At the DFT-LDA level, MoSn2 (space group No. 180) shows an a-axis length of 5.142 Å, a lattice constant c of 7.353 Å, a volumetric mass density of 9.864 g/cc, a ⟨d_NN⟩ of 2.859 Å and an average bond length from Mo to its 10 closest atoms of 2.925 Å.
At the GGA-PBEsol level, Al_{Cd} in HCdOCl (space group No. 186) (substitution level 1/8) shows an a-axis length of 3.633 Å, a lattice constant c of 10.25 Å, an average bond length at the dopant site (3 nearest neighbors) of 1.887 Å and a volume change per atom of -1.285 %.
At the PBE+D3(BJ) level, TiSnS4 (space group C2/m) shows an a-axis length of 12.67 Å, a unit-cell parameter b of 3.523 Å, a lattice constant c of 6.246 Å, a volumetric mass density of 3.991 g/cc, a ⟨d_NN⟩ of 2.467 Å and a conventional unit cell angle β of 118.4 degrees.
According to GGA-PBEsol, Si4Ge3Sn (space group Cm) has an a-axis length of 14.80 Å, a unit-cell parameter b of 3.987 Å and a lattice constant c of 6.884 Å.
According to GGA-PBEsol, Al_{Si} in magnesium metasilicate (space group No. 12) (with 25% aluminum) has an a-axis length of 10.74 Å, a unit-cell parameter b of 2.813 Å, a lattice constant c of 6.312 Å, an average distance from the dopant site to its nearest neighbor of 1.785 Å and a volume change per atom of 0.675 %.
According to GGA-PBE, Mn substituting for Ta in Ta2NbC3 (space group Immm) (25% Mn) has an a-axis length of 3.135 Å, a unit-cell parameter b of 4.445 Å, a lattice constant c of 9.424 Å, an average bond length at the dopant site (6 nearest neighbors) of 2.176 Å and a volume change per atom of -2.666 %.
At the PBE+D3(BJ) level, Fe substituting for W (site 1 of 4) in W4S7Se (space group P3m1) (1 in 16) shows an a-axis length of 3.170 Å, a lattice constant c of 24.38 Å, an average bond length at the dopant site (6 nearest neighbors) of 2.336 Å and a volume change per atom of -0.229 %.
At the DFT-LDA level, As_{P} (site 1 of 2) in cubic magnesium phosphide (substitution level 1/16) shows an a-axis length of 11.91 Å, an average bond length at the dopant site (6 nearest neighbors) of 2.609 Å and a volume change per atom of 0.549 %.
At the GGA-PBEsol level, Sn_{Ga} (site 1 of 4) in Ga4Al2P5As (space group No. 8) (with 8.33% tin) shows an a-axis length of 14.39 Å, a unit-cell parameter b of 3.884 Å, a lattice constant c of 9.306 Å, an average bond length at the dopant site (4 nearest neighbors) of 2.538 Å and a volume change per atom of 1.602 %.
At the GGA-PBE level, Ga2AlN3 (space group No. 8) shows an a-axis length of 11.73 Å, a unit-cell parameter b of 3.187 Å and a lattice constant c of 7.568 Å.
At the GGA-PBE level, SrCa2F6 (space group No. 12) shows an a-axis length of 6.909 Å, a unit-cell parameter b of 11.92 Å, a lattice constant c of 3.989 Å, a volumetric mass density of 3.488 g/cc, a ⟨d_NN⟩ of 2.407 Å and an average bond length from Sr to its 8 closest atoms of 2.497 Å.
At the GGA-PBEsol level, InAlPSb (space group No. 25) shows an a-axis length of 4.203 Å, a unit-cell parameter b of 4.271 Å and a lattice constant c of 6.012 Å.
In experiments on Si2N2O (Cmc21), a = 8.872, b = 5.492, c = 4.849 Å (diffraction, on the paper's own axes) and the density is 2.81 g/cm³ (orthorhombic, theoretical (full) density). At the DFT-LDA level, sinoite (disilicon dinitride oxide) shows an a-axis length of 8.887 Å, a unit-cell parameter b of 5.495 Å, a lattice constant c of 4.844 Å, a volumetric mass density of 2.813 g/cc, a ⟨d_NN⟩ of 1.662 Å and a shortest interatomic distance of 1.625 Å.
According to GGA-PBEsol, a thin film exposing the (100) face of Y3Au2 (with a thickness of about 8 Å) has an a-axis length of 3.753 Å, a unit-cell parameter b of 8.055 Å, a ⟨d_NN⟩ of 2.904 Å and a thickness excluding van der Waals radii of 6.270 Å.
In experiments on SiO2 (P43212), a = 4.97, c = 6.93 Å (low cristobalite) and the density is 2.26 g/cm³ (cristobalite, X-ray density, phase in fly ash sintered at 1200 C, X-ray diffraction). At the GGA-PBEsol level, low cristobalite (silica) shows an a-axis length of 5.014 Å, a lattice constant c of 6.976 Å, a volumetric mass density of 2.275 g/cc, a ⟨d_NN⟩ of 1.630 Å and a shortest interatomic distance of 1.630 Å.
At the GGA-PBE level, Sb_{Ge} in GeSi5N8 (space group No. 166) (substitution level 1/4) shows an a-axis length of 5.589 Å, a lattice constant c of 13.80 Å, an average bond length at the dopant site (6 nearest neighbors) of 2.063 Å and a volume change per atom of 1.856 %.